Computed values

When trigonal YRhB2O6 [P-3, #147] is calculated with r2SCAN meta-GGA, the volume is 11.7 Å³ per atom.
When Tl2BaGeTe4 [I-42m] is calculated with HSE06 hybrid DFT, the theoretical band gap is 0.81 eV.
When monoclinic bismuth nickel manganese oxide (Bi2NiMnO6) [C2/c, #15] is calculated with r2SCAN+U, the formation energy is -1.50 eV per atom.
When rhombohedral WMn2Ba8Li2Te3O24 [R3m, #160] is calculated with r2SCAN+U, the volume is 14.0 Å³ per atom.
When rhombohedral Pt2Y2Te5 [R-3, #148] is calculated with r2SCAN+rVV10, the theoretical band gap is 0.00 eV.
When the (01-18) surface plane of rhombohedral Re10W2C7 [R-3m, #166] is calculated with r2SCAN meta-GGA, the surface energy is 3.80 J/m².
We ran r2SCAN+U on tetragonal FeCuLuSrO5 [P4mm, #99] and found that its theoretical band gap is 0.52 eV.
We ran r2SCAN meta-GGA on monoclinic GeRuSiO6 [P2_1/c, #14] and found that its largest atomic moment is 1.06 μB, its magnetisation is 0.00 T and its lead of parallel spins over the best other order is -9 meV per magnetic atom.
When monoclinic WPtCl6 [P2/m, #10] is calculated with r2SCAN+rVV10, the density is 5.29 g/cm³, the energy above competing phases is 159 meV/atom and the cohesive energy is 3.62 eV/atom.
When TaSn [Pmmm] is calculated with r2SCAN meta-GGA, the magnetic moment is 0.00 μB per atom.
We ran r2SCAN meta-GGA on orthorhombic BePd2Mn2 [Immm, #71] and found that its density is 8.05 g/cm³, its cohesive energy is 3.92 eV/atom and its states at Fermi level is 0.407 per eV per atom.
In the lab, ZnTe (F-43m) shows a volume of 28.22 Å³/atom (diffraction). When orthorhombic zinc telluride (ZnTe) [Pnma, #62] is calculated with r2SCAN meta-GGA, the volume is 29.5 Å³ per atom.
When rhombohedral Re2FeMn2F15 [R3c, #161] is calculated with r2SCAN+U, the volume is 13.6 Å³ per atom.
We ran r2SCAN meta-GGA on orthorhombic HfCo2Ge [Pnma, #62] and found that its magnetic moment is 0.00 μB per atom.
We ran HSE06 hybrid DFT on monoclinic NH4CrCl3 [Cc, #9] and found that its theoretical least direct gap is 2.43 eV.
When tetragonal Mn4BaAs2Te2 [I4/mmm, #139] is calculated with r2SCAN+rVV10, the bulk modulus is 30 GPa.
We ran r2SCAN meta-GGA on orthorhombic Ga5Fe12V6Ge [Cmmm, #65] and found that its density is 7.95 g/cm³, its energy above competing phases is 82 meV/atom, its cohesive energy is 4.37 eV/atom and its states at Fermi level is 0.52 per eV per atom.
When orthorhombic Sr6Ge [Cmmm, #65] is calculated with r2SCAN meta-GGA, the density is 2.75 g/cm³, the cohesive energy is 2.29 eV/atom and the states at Fermi level is 0.40 per eV per atom.
When hexagonal OsTa2C [P6_3/mmc, #194] is calculated with r2SCAN meta-GGA, the volume is 13.8 Å³ per atom.
When trigonal Pd5CaC3 [P3, #143] is calculated with r2SCAN meta-GGA (remark: the magnetic order is undecided), the magnetic moment is 0.03 μB per atom.
We ran r2SCAN meta-GGA on tetragonal GaCoCr2 [P4/mmm, #123] and found that its formation energy is -0.07 eV per atom.
We ran r2SCAN+U+rVV10 on monoclinic SnTi2O4 [P2_1, #4] and found that its density is 5.05 g/cm³, its energy above competing phases is 49 meV/atom and its states at Fermi level is 0.13 per eV per atom.
When PbGeF6 [R-3] is calculated with r2SCAN meta-GGA, the formation energy is -2.67 eV per atom.
When hexagonal BiCuCa [P6_3/mmc, #194] is calculated with r2SCAN meta-GGA, the density is 6.97 g/cm³, the energy above competing phases is 51 meV/atom, the cohesive energy is 3.33 eV/atom and the states at Fermi level is 0.03 per eV per atom.
We ran r2SCAN+rVV10 on orthorhombic BiSr2Ba2SbTe [I2_12_12_1, #24] and found that its formation energy is -1.48 eV per atom.
We ran r2SCAN+U on trigonal Mo5AlO9 [P-3, #147] and found that its density is 6.34 g/cm³ and its energy above competing phases is 24 meV/atom.
We ran r2SCAN meta-GGA on the (100) surface plane of orthorhombic Zn2MgSe3 [Cmc2_1, #36] and found that its surface energy is 0.37 J/m².
When monoclinic Ga5K12Ge7H41 [Pm, #6] is calculated with r2SCAN meta-GGA, the shear modulus is 8 GPa and the Young's modulus is 19 GPa.
We ran r2SCAN+U on monoclinic Mn2CuO3 [C2/m, #12] and found that its shear modulus is 40 GPa and its Young's modulus is 110 GPa.
We ran HSE06 hybrid DFT on orthorhombic Ni3CuO4 [Cmmm, #65] and found that its theoretical band gap is 2.49 eV.
We ran r2SCAN+rVV10 on orthorhombic Sn2GaSb [Pmm2, #25] and found that its density is 5.63 g/cm³, its energy above competing phases is 25 meV/atom, its cohesive energy is 3.27 eV/atom and its states at Fermi level is 0.06 per eV per atom.
We ran r2SCAN meta-GGA on Sc3MgSi [Cmce] and found that its volume is 22.3 Å³ per atom.